Benchmark for alpha-K3NiO2

Volume. Experiment gives 21.34 Å³/atom (diffraction). Calculations give 20.77 Å³/atom with r²SCAN.

Lattice constant a. Measurements give 6.036 Å (X-ray powder diffraction), 6.028 Å (single crystal, 50 K, single-crystal X-ray diffraction) and 6.034 Å (303 K, powder X-ray diffraction). Calculations give 6.045 Å with HSE06 and 6.023 Å with r²SCAN.

Lattice constant c. In the lab it is 14.062 Å (303 K, powder X-ray diffraction), 14.052 Å (X-ray powder diffraction) and 13.769 Å (single crystal, 50 K, single-crystal X-ray diffraction). Calculations give 13.74 Å with r²SCAN and 13.98 Å with HSE06.